According to PET-OMAD-S (machine-learned potential), CaZrCd4Sb4 (P2/m) (-1.5% biaxial strain in the (001) plane, other dimensions held) has a total energy per atom referenced to zero strain of 4.375 meV/atom and a mean biaxial stress (tension positive) of -1.843 GPa.
At the AM05 level, Mg$_2$AlNbO$_6$ (R3) (R3 order with 54% unlike pairs) shows a theoretical energy gap of 3.26 eV.
At the DFT-PBE level, TbN (Fm-3m) (-0.8% uniaxial strain along [111]) (remark: doubtful) shows an average DOS within approximately ±0.2 eV of the Fermi level of 1.042 states/eV per atom and a spin polarization P close to the Fermi level of -93.46 %.
According to rev-vdW-DF2, HfPtS$_4$ (P2/m) has an electron effective mass of 0.42 m₀.
At the optB88-vdW level, WSTe (R3m) shows a theoretical lowest direct band-gap energy E$_{dir}$ of 1.404 eV.
At the DFT-PBEsol level, rock-salt LiH (+0.8% uniaxial strain along [111]) shows a lowest optical-branch frequency at the BZ center (negative for an imaginary mode) of 620.9 cm^-1, an ε$_∞$ (isotropic average) of 4.700, an isotropically averaged refractive index n(λ → ∞) of 2.168 and a birefringence (n$_e$ − n$_o$) of 0.000. Experimentally, unstrained LiH (Fm-3m) has an electronic permittivity of 3.61 and a refractive index of 1.9847 (at 589.2 nm, 298 K, prism refraction).
At the DFT (LDA) level, thortveitite-type In$_2$Ge$_2$O$_7$ (at 5 GPa) shows a theoretical lowest direct band-gap energy E$_{dir}$ of 2.135 eV. In the lab, In2Ge2O7 (C2/m) at ambient pressure shows a band gap of 4.43 eV.
At the mBJ level, SnGeSi4N8 (Pm) (+2.4% uniaxial strain along [100]) shows a theoretical lowest direct band-gap energy E$_{dir}$ of 3.657 eV.
According to HSE06@PBE, ordered ZrNCl$_{0.5}$Br$_{0.5}$ (Pmm2) (-0.8% biaxial strain in the (001) plane) has a theoretical energy gap of 3.21 eV.
According to mBJ, CsTlF$_2$ (P4/mmm) has a hole effective mass (harmonic mean over directions) of 0.863 m₀.
At the revPBE level, SrSnSi$_2$ (P4/mmm) (at 0.5 GPa) (remark: doubtful) shows a mean Fermi speed of 6.079 10⁵ m/s.
At the Tersoff (force field) level, ordered Ge$_{0.75}$Si$_{0.25}$ (P3m1) (+6.75% shear strain between [0001] and [11-20]) shows a total energy per atom referenced to zero strain of 16.03 meV/atom and a shear stress σ$_s$ of 3.402 GPa.
At the DFT-r2SCAN level, Ti$_2$HgN$_2$ (P4mm) shows a heat of formation of -0.96 eV atom⁻¹.
At the DFT-PBEsol level, ordered Si$_{0.125}$Ge$_{0.875}$ (P-43m) (-1% biaxial strain in the (110) plane) shows a volume of 22.2 A^3/atom.
According to DFT-PBE, TiSn2Si3O12 (P2) (+2% biaxial strain in the (100) plane) has a theoretical lowest direct band-gap energy E$_{dir}$ of 3.507 eV.
At the rSCAN level, AlCu (P4/nmm) shows an average DOS within approximately ±0.2 eV of the Fermi level of 0.226 states/eV per atom and a mean Fermi speed of 9.195 10⁵ m/s.